Simulation summary

* Li6CTe (P-6m2): SCAN DOS near EF (about ±0.2 eV) 0.082 states/eV per atom
* cubic sulfur (S) (Pm3̄m, no. 221), ε_[111] = +0.5%, uniaxial: PET-OMat-S (machine-learned potential) mean atomic volume 17.2 Å³ per atom [measured: unstrained S (Fddd): volume = 25.32 Å³/atom (diffraction)]
* tetragonal Hf₂Zr₃N₅ (I4/mmm, no. 139): PET-OMat-S (machine-learned potential) elastic stiffness constant C44 100.9 GPa, VRH Poisson's ratio 0.272, longitudinal sound velocity vl (polycrystalline) 6.550 km/s, polycrystalline shear wave velocity 3.665 km/s, θD from the mean sound velocity 531.4 K
* IrAuAg2 (Pmm2): optB88-vdW E_form 0.26 eV per atom
* LuAuSn (F-43m): PET-OMAD-S (machine-learned potential) mean atomic volume 23.6 Å³ per atom [measured: volume = 23.58 Å³/atom (diffraction)]
* ScTiN2 (Pmmn), +2% uniaxial strain along [010]: PET-MAD-S 1.6 (machine-learned potential) mean atomic volume 10.5 Å³ per atom
* orthorhombic TaNbP₂ (Imm2, no. 44), (010) biaxial strain, ε = -1.2%: GGA-PBE calculated electronic band gap 0.00 eV
* KAgSiF6 (F-43m): GGA-PBE calculated minimum direct energy gap 3.259 eV